Calculated properties

crystal & space group & system & expt. & method & remark & result \\
\hline
ordered Sn$_{0.25}$Si$_{0.25}$Ge$_{0.5}$ & P-4m2 & - & - & PET-OMat-S (machine-learned potential) & - & energy relative to the composition-weighted average of SiGe and SnGe in their F-43m forms 47.76 meV/atom \\
TiTaRe$_2$ & Fm-3m & (1 1 0) slab, 8.9 Å thick film & - & r2SCAN meta-GGA & - & electronic density of states near the Fermi level (within about 0.2 eV) 0.760 states/eV per atom \\
FeNi$_2$Ge & P4/mmm & - & - & r2SCAN+rVV10 & not the ground state & electronic density of states near the Fermi level (within about 0.4 eV) 0.607 states/eV per atom; degree of spin polarisation around E$_F$ -22.31 %; maximum site-projected spin moment 2.621 μ_B \\
In$_2$CTe & R3m & - & - & PET-OMat-S (machine-learned potential) & - & lowest zone-center optical phonon frequency (negative if imaginary) 54.50 cm⁻¹ \\
HfNb2VO8 & Pmmm & - & - & PET-OMat-S (machine-learned potential) & - & average volume per atom 12.1 Å³/atom \\
Nb$_2$CN & R-3m & - & - & DFT (PBEsol) & - & lattice parameter a 3.128 Å; unit cell dimension c 15.33 Å; ρ 8.124 g/cm3; mean nearest-neighbour (NN) spacing 2.187 Å; shortest nearest-neighbor distance 2.161 Å \\
zinc-blende TiC & - & (1 1 0) slab, 10.0 Å thick film & - & DFT (PBEsol) & - & mean nearest-neighbour (NN) spacing 1.984 Å; height difference between the highest and lowest nuclei in the film 8.143 Å; shortest nearest-neighbor distance 1.958 Å \\
rutile GeO$_2$ & - & (1 0 1) slab, 9.7 Å thick film & - & HSE06@PBE & - & VBM depth below vacuum 8.75 eV \\
CdCl$_2$ & P-4m2 & atomically thin sheet, N = 2 layers & - & r2SCAN+D3(BJ) & - & VBM depth below vacuum 8.25 eV \\
NbWMo$_2$S$_8$ & Pmm2 & neutral molybdenum vacancy defect (VMo) (site 1 of 2), 24 atoms/cell & - & r2SCAN+D3(BJ) & - & electronic density of states near the Fermi level (within about 0.4 eV) 0.537 states/eV per atom \\
wurtzite AlN & P6$_3$mc & (10-10) slab, 10.8 Å thick film & bulk AlN (wurtzite, P63mc): band gap = 6.2 eV (298 K) & HSE06@PBE & - & computed lowest direct bandgap 3.967 eV \\
ZnGePAs & R3m & gallium replacing zinc (GaZn), substituted fraction x = 1/7 & - & DFT (PBE) & - & substitution energy -0.33 eV \\
rutile-type IrO$_2$ & - & (1 0 0) slab, 11.2 Å thick film & - & DFT (PBE) & - & work function 6.04 eV \\
Ti$_3$Ta$_3$Ru$_4$Cu$_2$ & P-3m1 & (10-10) slab, 7.6 Å thick film & - & DFT (PBE) & - & mean nearest-neighbour (NN) spacing 2.557 Å; height difference between the highest and lowest nuclei in the film 6.181 Å; shortest nearest-neighbor distance 2.503 Å \\
Ge$_2$Sc$_2$Te$_5$ & P-3m1 & - & - & rVV10 & - & average volume per atom 29.8 Å³/atom \\
SrSi2 & P4132 & (001) surface, 8.2 Å film & - & r2SCAN+D3(BJ) & - & work function 3.61 eV \\
ordered GaSe$_{0.5}$S$_{0.5}$ & P-6m2 & - & - & PBE+D3(BJ) & - & average volume per atom 23.2 Å³/atom \\
Sn4S5Se2Te & Cm & - & - & DFT (PBE) & - & computed E$_{gap}$ (HOMO-LUMO) 0.193 eV; computed width of the largest electronic gap close to E$_F$ 0.240 eV \\
MnCdV2O7 & C2 & - & - & DFT (PBEsol) & not the ground state & maximum site-projected spin moment 3.966 μ_B \\
orthorhombic CsPbBr$_3$ & - & - & volume = 39.83 Å³/atom (diffraction) & DFT (PBEsol) & - & average volume per atom 36.7 Å³/atom \\
ordered GaSe$_{0.25}$S$_{0.75}$ & P1 & mercury replacing gallium (HgGa) (site 2 of 4), substituted fraction x = 1/16 & - & PBE+rVV10L & - & computed width of the largest electronic gap close to E$_F$ 0.878 eV; computed E$_{gap}$ (HOMO-LUMO) 0.000 eV \\
AlBAs$_2$ & P-4m2 & - & - & PBE+D3 & - & average volume per atom 18.3 Å³/atom \\
WNbSeSTe2 & P3m1 & - & - & PET-OMat-S (machine-learned potential) & doubtful: it includes the strain energy of another functional's geometry & energy relative to the composition-weighted average of WNbS$_2$Te$_2$ and WNbSe$_2$Te$_2$ in their P3m1 forms 10.79 meV/atom \\
PdTeSe & P3m1 & (11-20) slab, 9.8 Å thick film & - & DFT (PBEsol) & - & mean nearest-neighbour (NN) spacing 2.510 Å; height difference between the highest and lowest nuclei in the film 7.494 Å; shortest nearest-neighbor distance 2.434 Å \\
cubic ZnTe & - & (1 1 0) slab, 6.6 Å thick film & ionisation energy = 5.76 eV ((110) face) & HSE06@PBE & - & VBM depth below vacuum 5.75 eV \\
B2 YAu & Pm-3m & (1 1 0) slab, 12.7 Å thick film & - & DFT-LDA & - & electronic density of states near the Fermi level (within about 0.2 eV) 0.733 states/eV per atom \\
TaRe$_2$ & I4/mmm & (1 1 0) slab, 11.1 Å thick film & - & DFT (PBEsol) & - & work function 4.81 eV \\
VW$_2$N$_3$ & Amm2 & (0 1 0) slab, 7.1 Å thick film & - & DFT (PBE) & - & computed E$_{gap}$ 0.00 eV \\
InGa2P3 & Cmc21 & (110) surface, 3.9 Å film & - & DFT (PBE) & - & mean nearest-neighbour (NN) spacing 2.346 Å; height difference between the highest and lowest nuclei in the film 3.188 Å; shortest nearest-neighbor distance 2.314 Å \\
SiC & P-6m2 & (11-20) surface, 10.8 Å film & - & DFT (PBE) & - & mean nearest-neighbour (NN) spacing 1.715 Å; height difference between the highest and lowest nuclei in the film 9.572 Å; shortest nearest-neighbor distance 1.365 Å \\
RhCo & R-3m & (10-10) slab, 3.8 Å thick film & - & DFT (PBEsol) & - & work function 4.50 eV \\
GaAlO$_3$ & Cm & zinc replacing gallium (ZnGa) (6-fold site), substituted fraction x = 1/6 & - & DFT (PBEsol) & - & total spin moment m$_s$ of the cell 0.998 μ_B; maximum site-projected spin moment 0.114 μ_B \\